C14H10BrN3O3 (P1): theory against experiment

Volume
- expt.: 11.27 Å³/atom (298 K, diffraction)
- calculated, r2SCAN+rVV10: 10.49 Å³/atom